We ran GGA-PBEsol on Al1 Ga1 N3 Sc1 in P3m1 and found that its K_0 is 231 GPa.

When AlB2-type TiB2 in P6/mmm is calculated with GGA-PBEsol, the K_0 is 266 GPa. Experimentally, it has a bulk modulus of 260 GPa (powder, high-pressure X-ray diffraction).